Simulation summary

AlCo6InN2 (P4/mmm); PBE; net magnetization 0.46 μB per atom
InN (F-43m); PBE+D3(BJ); volume 16.0 Å3/atom; vs experiment: InN (P63mc): volume = 15.39 Å³/atom (diffraction)